L-SbOF (Pnma): theory against experiment

### Volume
| source | value | notes |
|---|---|---|
| experiment | 16.62 Å³/atom | diffraction |
| PET-OMAD-S (machine-learned potential) | 17.52 Å³/atom | calculated |
| HSE06 hybrid DFT | 17.96 Å³/atom | calculated |
| DFT (PBEsol) | 17.23 Å³/atom | calculated |
| PET-OMat-S+D3(BJ) (machine-learned potential) | 16.47 Å³/atom | calculated |
| optB86b-vdW | 17.13 Å³/atom | calculated |
| PBEsol+D3 | 15.62 Å³/atom | calculated |
| r2SCAN meta-GGA | 16.9 Å³/atom | calculated |
| r2SCAN+D4 | 16.38 Å³/atom | calculated |
| r2SCAN+rVV10 | 16.12 Å³/atom | calculated |
| rev-vdW-DF2 | 16.78 Å³/atom | calculated |
| HSE06+D3 | 16.05 Å³/atom | calculated |
| DFT (PBE) | 18.48 Å³/atom | calculated |
| PBE+D3(BJ) | 16.44 Å³/atom | calculated |
| DFT-LDA | 15.3 Å³/atom | calculated |